DFT results

CuCr4AlTe8 (copper chromium aluminum telluride) in I-4m2, Br_Te (next to 1 Al and 3 Cr), site fraction 1/16
functional: r²SCAN
remark: doubtful: the moment doesn't fit the electron count, so bands are partly filled on this k-mesh
total spin moment ms of the cell: 24.89 μB
maximum site-projected spin moment: 3.364 μB

cubic AlP(1 1 0), t_film = 5.8 Å
functional: PBE
electron affinity χ: 5.17 eV

In3Al2GaS6 (indium aluminum gallium sulfide), freestanding sheet
functional: PBEsol
remark: doubtful
ionization potential: 6.72 eV

Na2Li2TeSe(11-20) in R3m, t_film = 11.8 Å
functional: PBE
ionization potential: 4.40 eV

Ni3TeP3Cl3 in R3
functional: PBE+D3(BJ)
mean atomic volume: 19.6 Å^3/atom

PbSnO2 (lead tin oxide) in P4/nmm, V_O× (next to 4 Sn), (001)-oriented, in-plane biaxial strain of +1.6%, supercell size 32 atoms
functional: rev-vdW-DF2
average nearest-neighbor outward relaxation at the defect site: -0.028 Å
max. displacement of host atoms: 0.048 Å

Mo2C in Pbcn, (001) surface, 5.2 Å film
functional: MACE-MPA-0 (machine-learned potential)
specific surface energy: 3.11 J/m²

TiMo in Pm-3m, Zr substituting for Ti, 1 in 16
functional: PBEsol
near-Fermi-level density of states (DOS, window half-width ≈ 0.4 eV): 1.447 states/eV per atom

WS2 (tungsten sulfide), V_W× in a sheet, 36 atoms per supercell
functional: HSE06@PBE
electron affinity χ: 5.13 eV

GeSi7 in R3, In substituting for Ge, 1 in 4
functional: r²SCAN
substitution energy E_sub: 0.69 eV

intermetallic InBi, (100) slab, t ≈ 10 Å, outermost Bi atoms replaced with As
functional: RPBE
near-Fermi-level density of states (DOS, window half-width ≈ 0.2 eV): 0.294 states/eV per atom

In4Ga4P2SbAs5 in Fmm2
functional: PET-OMat-S (machine-learned potential)
mean atomic volume: 26.6 Å^3/atom

YTaO4 (yttrium tantalum oxide) in P2_1, (1 0 0) slab, t_film = 10.2 Å
functional: PBE
remark: doubtful: it includes the strain energy of another functional's geometry
specific surface energy: 1.04 J/m²

Pd3P2S8 in P-3m1
functional: PBE+D3(BJ)
mean atomic volume: 22.3 Å^3/atom
measured: volume = 22.54 Å³/atom (diffraction)

2H-MoTe2, freestanding sheet, layer count 2
functional: vdW-DF-cx
ionization potential: 4.97 eV
measured: MoTe2 (P63/mmc): ionisation energy = 4.9 eV ((0001) face, photoemission)

InGaAlN3 (indium gallium aluminum nitride) in P3m1, (11-20) slab, t_film = 4.9 Å
functional: PET-OMAD-S+D3(BJ) (machine-learned potential)
specific surface energy: 2.10 J/m²

Cs3BrI2(1 0 0) in Cmmm, t_film = 9.4 Å
functional: PW91
electron affinity χ: 1.48 eV

alpha-Bi2Pd(0 1 0) in C2/m, t_film = 8.7 Å
functional: PW91
workfunction: 4.11 eV

Ta in Im-3m, (001) surface, 11.5 Å film
functional: PBEsol
⟨dNN⟩: 2.785 Å
distance between the top and bottom atomic planes of the slab: 9.521 Å
minimum nearest-neighbour distance: 2.737 Å

SnGe2SeTe2(11-20) in P3m1, t_film = 8.4 Å
functional: PBE
ionization potential: 4.55 eV

Ge2SiN4 in I-42d, Al_Ge, site fraction 1/8
functional: PBE
total spin moment ms of the cell: 1 μB
maximum site-projected spin moment: 0.101 μB

CO2 in P3121, Al substituting for C, 1 in 18
functional: r²SCAN
total spin moment ms of the cell: 1 μB
maximum site-projected spin moment: 0.093 μB

Mn3Se2Te in P-3m1
functional: LDA
maximum site-projected spin moment: 4.435 μB

nickeline (NiAs) in P63/mmc, neutral Ni vacancy, 32-atom cell
functional: r²SCAN
near-Fermi-level density of states (DOS, window half-width ≈ 0.4 eV): 0.504 states/eV per atom